DFT results

r2SCAN meta-GGA predicts that SnSi$_{5}$C$_{3}$Ge$_{3}$ [P1, No. 1] has a lattice parameter along the a axis of 3.552 Å, a b-axis length of 6.196 Å and a c of 9.536 Å.
EAM (force field) gives PtCuAl4 [P4/mmm] a mean atomic volume of 17.0 Å³ per atom.
DFT-LDA gives an atomically thin sheet of Bi$_{2}$Sb$_{4}$Te$_{9}$ [C2/m, No. 12] (N = 2 layers) a VBM depth below vacuum of 4.82 eV.
PBE+rVV10L predicts that the (100) surface of RuNiGe2 [P21] (9.5 Å film) has a density of states within about 0.2 eV of the Fermi energy of 0.558 states/eV per atom.
r2SCAN meta-GGA predicts that K$_{2}$NaAlAs$_{2}$ [Ibam, No. 72] has a calculated energy band gap of 1.51 eV.
DFT-LDA predicts that an atomically thin sheet of VPBr [P6$_{3}$mc, No. 186] (N = 2 layers) has a net magnetic moment μ of 0.05 μB per atom.
HSE06 hybrid DFT predicts that an atomically thin sheet of Sn$_{2}$GeSe$_{6}$ [C2/m, No. 12] (N = 2 layers) has a VBM depth below vacuum of 6.29 eV.
SevenNet-0 (machine-learned potential) gives Hf$_{2}$TaNbB$_{8}$ [Pmmm, No. 47] a Hill shear modulus of 68.20 GPa, an isotropic Young's modulus in the Voigt–Reuss–Hill (VRH) scheme of 188.2 GPa and a frequency of the highest optical mode at Γ in the computed cell of 660.9 cm^-1.
SevenNet-0 (machine-learned potential) predicts that Ga$_{Al}$ in RuAl$_{2}$ [P4/mmm, No. 123] (1 of 16 replaced) has a substitution energy of 0.16 eV.
GGA-PBEsol gives a (10$\bar{1}$0) slab of HfMnGe [P$\bar{6}$2m, No. 189] (22.6 Å thick film) an average distance from each atom to its closest neighbor of 2.547 Å, a slab thickness between the outermost nuclei of 21.19 Å and a minimum atomic pair distance r$_{min}$ of 2.399 Å.
GGA-PBEsol predicts that InP [P4/nmm, No. 129] has a lattice parameter along the a axis of 4.496 Å, a c of 4.196 Å, a density of 5.708 g/cm3, an average distance from each atom to its closest neighbor of 2.673 Å and an average distance between P and its 4 nearest neighbours of 2.673 Å. In the lab, InP (F-43m) shows a density of 4.787 g/cm³ (300 K).
GGA-PBEsol gives TiVO$_{4}$ [I$\bar{4}$m2, No. 119] a net magnetic moment μ of 0.16 μB per atom.
GGA-PBE predicts that a (11$\bar{2}$0) slab of KCaCO$_{3}$F [P$\bar{6}$m2, No. 187] (5.2 Å thick film) has a specific surface energy of 0.40 J m-2.
r2SCAN meta-GGA gives δ3-MoN a density of states within about 0.4 eV of the Fermi energy of 0.382 states/eV per atom.
GGA-PBEsol gives Ti2W3 [C2/m] a formation energy per atom of -0.05 eV atom⁻¹.
r²SCAN+rVV10 gives Bi$_{Te}$ (site 1 of 6) in W$_{2}$SeTe$_{3}$ [Pm, No. 6] (1 of 12 replaced) a density of states within about 0.4 eV of the Fermi energy of 0.291 states/eV per atom.
GGA-PBE gives Y$_{Zr}$ in ZrO$_{2}$ [P4$_{2}$/nmc, No. 137] (1 of 8 replaced) a substitution energy of 2.09 eV.
SevenNet-l3i5 (machine-learned potential) predicts that a (100) slab of HfZrO$_{4}$ [P2$_{1}$, No. 4] (10.2 Å thick film) has a specific surface energy of 1.47 J m-2.
GGA-PBEsol gives Ge substituting for P in TiPO4 [Cmcm] (16.7% Ge) a lattice parameter along the a axis of 5.478 Å, a b-axis length of 8.032 Å, a c of 5.900 Å, a mean dopant-site bond length (CN = 4) of 1.752 Å and an atomic volume change ΔΩ/Ω$_{0}$ of 1.828 %.
GGA-PBEsol gives a (11$\bar{2}$0) slab of Mg$_{3}$STe$_{2}$ [P3m1, No. 156] (6.5 Å thick film) a VBM depth below vacuum of 5.66 eV.
revPBE gives an atomically thin sheet of 3R-TaS$_{2}$ (N = 2 layers) a vacuum work function of 5.88 eV. As measured, TaS2 (P63/mmc) has a work function of 5.6 eV.
GGA-PBEsol predicts that Ga2AlAs3 [Pm] has an electron band mass of 0.05 m₀.
GGA-PBE gives V$_{Si}^{0}$ in FeB-type TiSi (32-atom supercell, Si-rich conditions) a ΔE$_{f}$ of 2.74 eV.
GGA-PBEsol predicts that a (001) slab of Mg$_{2}$ZnO$_{3}$ [C2/m, No. 12] (5.7 Å thick film) has an average distance from each atom to its closest neighbor of 1.984 Å, a slab thickness between the outermost nuclei of 4.659 Å and a minimum atomic pair distance r$_{min}$ of 1.945 Å.
GGA-PBEsol predicts that Bi substituting for Pb (site 2 of 2) in Pb2ZrTiO6 [P4mm] (1 in 8) has a lattice parameter along the a axis of 4.006 Å, a c of 8.330 Å, a mean dopant-site bond length (CN = 4) of 2.282 Å and an atomic volume change ΔΩ/Ω$_{0}$ of -0.402 %.
r2SCAN meta-GGA gives a neutral Mn-on-Sr antisite in Sr2MnO4 [I4/mmm] (28-atom cell) (remark: doubtful: two programs disagree under PBEsol) a maximum site-projected spin moment of 4.484 Bohr magnetons.
LDA (VWN) gives Sc$_{3}$AlIn$_{2}$N$_{6}$ [C2/m, No. 12] (remark: doubtful) a hole effective mass m$_{h}$* harmonically averaged over directions of 0.685 m₀.
r²SCAN+rVV10 gives In$_{3}$GaTeSe$_{3}$ [Cm, No. 8] (remark: doubtful: it includes the strain energy of another functional's geometry) a formation energy per atom of -0.59 eV atom⁻¹.
GGA-PBEsol gives N$_{C}$ (site 2 of 8) in TiSiC$_{2}$ [P3m1, No. 156] (1 of 24 replaced) a net spin magnetic moment per cell of 1 Bohr magnetons and a maximum site-projected spin moment of 0.087 Bohr magnetons.
r2SCAN meta-GGA gives a (100) slab of CoAuSi$_{2}$ [Pmn2$_{1}$, No. 31] (7.0 Å thick film) (remark: doubtful: it includes the strain energy of another functional's geometry) a specific surface energy of 1.42 J m-2.
GGA-PBEsol predicts that O$_{i}^{0}$ in ZnAl$_{2}$O$_{4}$ spinel (supercell of 28 atoms) has a largest host-atom relaxation distance of 0.686 Å.
GGA-PBE gives V$_{Pt}^{0}$ in 1T-PtSe$_{2}$ [P$\bar{3}$m1, No. 164] (27-atom supercell at -2% equibiaxial strain parallel to (0001), Se-rich growth conditions) (remark: doubtful: it includes the strain energy of another functional's geometry) a ΔE$_{f}$ of 0.84 eV.